Computed values

- CuPd₂ (I4/mmm), constrained to the PtPd₂ lattice: revTPSS density of states within about 0.2 eV of the Fermi level 1.226 states/eV per atom, mean Fermi velocity 3.072 10⁵ m/s
- In3Ga5As8 (P3m1): DFT-PBEsol volume 24.7 Å³/atom
- PbSnSSe (R-3m), -3% biaxial strain in the (0001) plane: DFT-HSE06 theoretical band gap 0.00 eV
- SrAu₆F₈ (R3̄): DFT-HSE06 theoretical band gap 0.82 eV
- MoHfTaC₃ (Imm2): PBEsol+DMFT theoretical band gap 0.00 eV
- BaLa₂Ag (P4mm): DFT-PBEsol lowest optical phonon at the zone centre (negative if imaginary) 49.00 cm⁻¹
- RbNa2AgO2 (Pnnm): DFT-PBEsol (remark: doubtful) hole mass (harmonic mean over directions) 6.529 m_e
- CdZn₂SeTe₂ (P3m1): PET-OMat-S+D3(BJ) (machine-learned potential) bulk modulus 47 GPa
- Au₂In₃ (P3̄m1): DFT-r2SCAN resistivity from phonons at 300 K (in the basal plane) 14.63 μΩ cm, resistivity from phonons at 300 K (along c) 18.48 μΩ cm, electron-phonon coupling constant λ 0.784, electrons' mean free path at 300 K 7.250 nm
- Ra₂ZnTeO₆ (Fm3̄m): DFT-HSE06 (remark: without LO-TO splitting) highest zone-center phonon 695 cm-1
- Tl₂PdCl₃Br (Amm2), +0.8% uniaxial strain parallel to [001]: DFT-r2SCAN theoretical band gap 1.08 eV
- TiSiO₄ (F4̄3m), +1.5% (001) biaxial strain: DFT-r2SCAN density 1.875 g/cm³, mean distance to the nearest neighbour 1.653 Å, shortest distance from Ti to its first shell of neighbours 1.806 Å, longest distance from Ti to its first shell of neighbours 1.806 Å, strain normal to the (001) plane -2.277 %
- In₂H₂O₂SeS (Pm): DFT-r2SCAN mean distance from Se to its nearest neighbour 2.317 Å, mean distance from S to its nearest neighbour 2.437 Å
- Ca3SeTe2 (P-3m1): DFT-PBEsol static dielectric constant 12.6
- Li₃SbSe₂Te₂ (Cmm2): DFT-HSE06 theoretical smallest direct gap 1.972 eV
- Pb4SSe2Te (C2/m): optB88-vdW (remark: without LO-TO splitting) highest zone-center phonon 163 cm-1
- Cu₂Hg₂Ga₂TeS₅ (P1): DFT-PBEsol (remark: without LO-TO splitting) highest zone-center phonon 348 cm-1
- Rb₃BiF₆ (R3): SCAN+rVV10 (remark: doubtful) hole mass (harmonic mean over directions) 4.466 m_e
- KHBrI (Pm): DFT-r2SCAN formation energy -1.07 eV/atom
- ordered Zr₀.₅Ti₀.₅O₂ (Pc), constrained to the HfZrO₄ lattice: DFT-PBEsol (remark: without LO-TO splitting) highest zone-center phonon 724 cm-1 [experiment: unstrained Zr0.5Ti0.5O2 (zirconium titanate, Zr/Ti disordered, Pbcn): highest zone-centre phonon = 790 cm⁻¹ (powder, Raman spectroscopy)]
- TiW₂Nb₃C₃ (R3): DFT-r2SCAN volume 13.3 Å³/atom
- TiAg2 (P4/nmm): optB88-vdW formation energy -0.05 eV/atom
- Mn2AlGe (I4mm), on the lattice of Mn2GaGe: DFT-r2SCAN (remark: doubtful: the cells may be in different spin or electronic states, so their differences needn't come from the stated change) lowest optical phonon at the zone centre (negative if imaginary) 91.40 cm⁻¹
- ZrRuNiAl (F-43m): DFT-PBEsol volume 14.6 Å³/atom